In the lab, ErCl3 (C2/m) shows a formation enthalpy of -970 kJ/mol (298 K). Calculations on ErCl$_{3}$ (erbium(III) chloride) (#12) (on the r2SCAN+rVV10 structure) with RPA yield an E$_{f}$ of -2.58 eV per atom.
Experimentally, Zn3In2S6 (P3m1) has a = 3.87, c = 18.9 Å (X-ray diffraction). Calculations on Zn$_{3}$In$_{2}$S$_{6}$ (#156) with optB88-vdW yield a length of lattice vector a of 3.898 Å and a lattice constant c of 18.413 Å.
As measured, YMnO3 (hexagonal, P63cm) has a saturation moment per atom of 0.04 μB (in a saturating field, average per Mn over oxygen-deficient strained film on Al2O3 with coexisting ferromagnetic and antiferromagnetic regions, SQUID magnetometry). Calculations on hexagonal YMO (#185) with BLYP (remark: in its own antiferromagnetic order) yield a net spin moment of 0.00 μ_B/atom.
Calculations on kagome iron monogermanide with r2SCAN+D4 yield an E$_{f}$ of -0.01 eV per atom.
With GGA-PBE, we obtain for Tm$_{2}$CdS$_{4}$ thiospinel an E$_{f}$ of -1.70 eV per atom.
With G₀W₀@r2SCAN, plus r2SCAN's shift by spin-orbit coupling, we obtain for ZnWO4 (P2/c) (on the r2SCAN structure) a calculated min. direct gap of 4.57 eV.
Experimentally, Be2C (Fm-3m) has a Young's modulus of 314.4 GPa (CaF2 type) and a Poisson's ratio of 0.1 (ceramic, 298 K, hot pressed, 92% dense, 90-96% pure). Calculations on Be2C (Fm-3m) with HSEsol yield an isotropic shear modulus of 253 GPa, a Young's modulus (isotropic average) of 546 GPa, a Poisson's ratio (polycrystalline average) of 0.0786, an elastic constant C$_{11}$ of 619 GPa, an elastic constant C$_{12}$ of 14.2 GPa and an elastic constant C$_{13}$ of 14.2 GPa.
Calculations on Ba$_{2}$V$_{4}$Te$_{3}$O$_{18}$ (#15) (on the r2SCAN structure) with DD-r2SCANH with spin-orbit coupling yield a calculated min. direct gap of 5.20 eV.
Calculations on MnGeAs2 (I-42d) with r2SCAN+D3 yield a spin moment per Mn atom of 4.05 μB.
Measurements on Nb3Pb (Pm-3n) find a = 5.333 Å (diffraction). With LAK, we obtain for A15 Nb$_{3}$Pb (#223) a length of lattice vector a of 5.435 Å.
Experimentally, Be2B (Fm-3m) has a = 4.67 Å (cubic). Calculations on antifluorite diberyllium boride with B3LYP yield a length of lattice vector a of 4.567 Å.
In the lab, Tl2O3 (Ia-3) shows a = 10.543 Å (avicennite, diffraction). With HSEsol, we obtain for Tl$_{2}$O$_{3}$ (thallium sesquioxide) (#206) a length of lattice vector a of 10.447 Å.
Calculations on EuCd2P2 (P-3m1) with rev-vdW-DF2 yield a spin moment per Eu atom of 6.74 μB.
Measurements on HgCl2 (Pnma) find a band gap of 4.4 eV. Calculations on HgCl$_{2}$ (mercury dichloride) (#62) (on the r2SCAN+rVV10 structure) with HISS yield a calculated band gap of 4.84 eV.
In experiments on CsCdAuS2 (Cmme), the volume is 27.93 Å³/atom (diffraction). With DFT-LDA, we obtain for CsCdAuS2 (Cmme) a V/N of 25.9 A^3/atom.
In experiments on MnO (Fm-3m), a = 4.445 Å (rock-salt, listed as Mn1-xO). With SCAN, we obtain for rock-salt MnO (Fm-3m) a length of lattice vector a of 4.408 Å.
With vdW-DF-cx, we obtain for Fe$_{2}$(SeO$_{3}$)$_{3}$ (iron(III) selenite) (#176) (remark: in its own antiferromagnetic order) a net spin moment of 0.00 μ_B/atom.
Measurements on CrBr3 (R-3) find a saturation moment per atom of 0.75 μB (layered rhombohedral, magnetization). With B3LYP, we obtain for rhombohedral chromium(III) bromide (remark: it relaxed far from the starting structure) a net spin moment of 0.75 μ_B/atom.
As measured, PbVO3Cl (Pnma) has a band gap of 2.25 eV (powder, diffuse reflectance). With mBJ, we obtain for PbVO$_{3}$Cl (#62) (on the r2SCAN+rVV10 structure) a calculated band gap of 2.59 eV.
With B3LYP, we obtain for MgAl2O4 spinel (Fd-3m) (on the r2SCAN structure) a calculated band gap of 7.67 eV.
In experiments on WSe2 (P63/mmc), the highest zone-centre phonon is 310 cm⁻¹ (resonant Raman scattering). Calculations on 2H-tungsten(IV) selenide with BLYP (remark: it relaxed far from the starting structure; without LO-TO splitting) yield a maximum zone-center phonon frequency (no LO-TO splitting) of 281 cm⁻¹.
Calculations on NH6AsO4 (I-42d) with rev-vdW-DF2 yield a calculated band gap of 4.24 eV.
As measured, NaBaP3O9 (P212121) has a volume of 14.02 Å³/atom (diffraction). With r2SCAN+D3, we obtain for NaBaP3O9 (P212121) a V/N of 13.8 A^3/atom.
With HSE, we obtain for BiTeI (bismuth telluride iodide) (#156) (remark: of the electrons alone, at long wavelengths) an optical index n of 2.96 and a n$_{max}$ − n$_{min}$ of 0.985.